Simulation summary

r²SCAN predicts that a Cs5CI4(101) slab in No. 2 has an ionization potential (IP) of 4.14 eV.

Measurements on MnB (Pnma) find a volume of 8.58 Å³/atom (diffraction). r²SCAN gives MnB in Cmcm an atomic volume of 8.3 Å3/atom.

r²SCAN+rVV10 gives AlSiNSeF2 in P21/c an atomic volume of 14.9 Å3/atom.

GGA-PBEsol gives Ti2RuAl in P4/mmm an E_f of -0.49 eV per atom.

r²SCAN gives ScGe3N5 in P21/m a computed minimum direct energy gap of 2.69 eV.

r²SCAN predicts that Be2Cu2O5 in No. 164 has a computed band gap Eg of 0.00 eV.

diffusion Monte Carlo on cohesion (with LDA's fixed nodes, against r²SCAN) predicts that Cs2TeO3 in P-3m1 has a diffusion Monte Carlo correction to the cohesive energy of -0.12 eV per atom.

r²SCAN predicts that YRu2O6 in Pbcn has a mass per unit volume of 6.23 g/cm3, a cohesive energy (E_coh) of 5.66 eV per atom and an electronic DOS g(EF) of 0.172 per eV per atom.

AMSET (on r²SCAN's bands) predicts that HfBaN2 in No. 129 (light: 520, lifetime: 1, gap: HSE06, bands: semilocal) has a μn in the cell of 62.6 cm2/V·s and a hole mobility (μh) of the cell's absorber of 25.8 cm2/V·s.

r²SCAN gives RbNbO3 in P4mm an E_f of -2.72 eV per atom.

HSE predicts that BeSiN2 in No. 155 has a computed band gap Eg of 5.02 eV.

r²SCAN predicts that MoBeO4 in No. 82 has a net magnetization of 0.00 μB per atom.

r²SCAN gives NaSr3RuO6 in R-3c a mass per unit volume of 5.20 g/cm3, a decomposition energy ΔEd (compound minus competing phases) of -86 meV/atom and a cohesive energy (E_coh) of 5.14 eV per atom.

r²SCAN gives Ga2N in No. 156 a mass per unit volume of 6.07 g/cm3, a decomposition energy ΔEd (compound minus competing phases) of 62 meV/atom, a cohesive energy (E_coh) of 3.86 eV per atom and an electronic DOS g(EF) of 0.12 per eV per atom.

r²SCAN gives VCuRb2O4 in No. 216 an atomic volume of 18.6 Å3/atom.

HSE gives In2Zn4AsPTe4 in No. 25 a computed minimum direct energy gap of 1.65 eV.